First-principles data

wurtzite ZnSe (P63mc), -1% biaxial strain in the (0001) plane by PET-MAD-S 1.6 (machine-learned potential) => volume 22 Å³/atom; vs measured: unstrained ZnSe (P63mc): volume 22.39 Å³/atom (diffraction)
MnSnAs2O8 (C2/c) by PBE+U => volume 14 Å³/atom
Y3Ni13B2 (P6/mmm), +1.5% biaxial strain in the (0001) plane by GGA-PBEsol => strain normal to the (0001) plane -1.035 %
HfO2 (Pca21) by optB88-vdW => theoretical smallest direct gap 4.735 eV; vs measured: HfO2 (phase not stated): smallest direct gap 5.9 eV
Zr3Se2S4 (P-1) by r2SCAN+D3(BJ) => lattice constant a 6.420 Å, lattice constant b 6.420 Å, lattice constant c 7.011 Å, density 4.347 g/cm³, mean distance to the nearest neighbour 2.588 Å, shortest distance from Se to its first shell of neighbours 2.687 Å
LuTiO3Cl (C2/m), +1.6% biaxial strain in the (010) plane by GGA-PBE => longest distance from Lu to its first shell of neighbours 2.449 Å, strain normal to the (010) plane -1.080 %
Hf2WTiO8 (Pm), -0.8% biaxial strain in the (001) plane by PW91 => density of states within about 0.4 eV of the Fermi level 0.346 states/eV per atom, spin polarisation near the Fermi level 23.08 %, largest spin moment on one atom 0.267 μB
IrRhAl2 (P4/mmm), +2% biaxial strain in the (001) plane by GGA-PBEsol => volume 14 Å³/atom
CsCdBr3 (P63/mmc) by LDA (VWN) => theoretical band gap 2.6 eV; vs measured: optical gap 4.1 eV (experimental value quoted from earlier work)
α-WC by GGA-PBEsol (remark: without LO-TO splitting) => highest zone-center phonon frequency 627 cm-1
HfNiSi2 (Pmn21), -1.5% uniaxial strain along [100] by MACE-MPA-0 (machine-learned potential) => energy relative to the unstrained cell 1.666 meV/atom, uniaxial stress, positive in tension -2.611 GPa
VNbMo2O10 (P4mm), +1.2% shear strain between [001] and [100] by GGA-PBE => net magnetic moment 0.0 μB/atom